Crystal & Space group & System & Theory & Remark & Volume [Å³/atom] & lab value \\
\hline
sulvanite-type Cu$_3$TaSe$_4$ & P$\bar{4}$3m & - & DFT-PBE & - & 23 & - \\
TbFe4Sb12 & Im-3 & - & DFT-PBE & - & 23 & - \\
SOD-MgO & - & - & rigid-ion Morse (force field) & - & 15 & MgO (Fm-3m): volume 9.33 Å³/atom (298 K, diffraction) \\
CaCuO2 & P4/mmm & -3% biaxial strain in the (100) plane & PET-MAD-S 1.6 (machine-learned potential) & - & 11 & - \\
Fe-Co-Pd compound Fe$_4$Co$_3$Pd & P4/mmm & P4/mmm order with 33% unlike pairs & DFT-PBEsol & - & 12 & - \\
silver zinc silicide Ag$_6$ZnSi & Pmm2 & +0.75% biaxial strain in the (001) plane & DFT-PBE & - & 17 & - \\
VNbN2 & P3m1 & at 10 GPa & PET-OMat-S (machine-learned potential) & - & 11 & - \\
cerium zirconium oxide Ce$_3$ZrO$_8$ & C2/c & +2.4% biaxial strain in the (010) plane & PET-OMat-S (machine-learned potential) & - & 14 & - \\
ordered Mg$_{0.25}$Cd$_{0.25}$Zn$_{0.5}$S & P3m1 & +0.75% uniaxial strain along [11-20] & SevenNet-l3i5 (machine-learned potential) & - & 22 & - \\
hafnium nitride HfN & P6$_3$/mmc & - & SevenNet-0 (machine-learned potential) & - & 12 & HfN (Fm-3m): volume 11.53 Å³/atom (diffraction) \\
monoclinic AlGaO$_3$ & - & - & DFT-PBE & - & 10 & - \\
ordered Ga$_{2.5}$Al$_{0.5}$N$_2$P & P3m1 & - & PET-MAD-S 1.6 (machine-learned potential) & - & 14 & - \\
MgSiO3 & Pbcn & - & DFT (LDA) & - & 10 & volume 11.19 Å³/atom (diffraction) \\
ordered TlTe$_{0.125}$S$_{0.375}$Se$_{0.5}$ & P3m1 & - & PBE+D3(BJ) & - & 31 & - \\
tungsten titanium silicide WTi$_3$Si$_4$ & Pmm2 & -1% biaxial strain in the (001) plane & PET-MAD-S 1.6 (machine-learned potential) & - & 15 & - \\
Ru-Cu-Al compound RuCu$_2$Al & F$\bar{4}$3m & - & LAK & - & 13 & - \\
barium zirconium tin oxide Ba$_2$ZrSnO$_6$ & P4/mmm & at 12 GPa & rigid-ion Morse (force field) & - & 14 & - \\
cobalt platinum iridium silicide Co$_2$PtIrSi$_4$ & Pm & - & DFT-PBEsol & - & 13 & - \\
tantalum niobium carbide TaNbC & P3m1 & - & PET-OMAD-S (machine-learned potential) & - & 14 & - \\
skutterudite RhSb$_3$ & - & - & optB88-vdW & - & 27 & volume 24.59 Å³/atom (diffraction) \\
FeTi2S4 & C2/m & +1% biaxial strain in the (001) plane & SevenNet-0 (machine-learned potential) & - & 16 & - \\
Au$_2$CdSiSe$_4$ & I$\bar{4}$ & - & PET-MAD-S 1.6 (machine-learned potential) & - & 25 & - \\
PtCdGa4Bi4 & C222 & at 4.5 GPa & SevenNet-0 (machine-learned potential) & doubtful: it relaxed to a cell whose proportions differ from the given one's by over 8% & 24 & - \\
ordered ScIn$_{0.5}$Ga$_{0.5}$Se$_3$ & R3 & +3% biaxial strain in the (0001) plane & SevenNet-0 (machine-learned potential) & - & 25 & - \\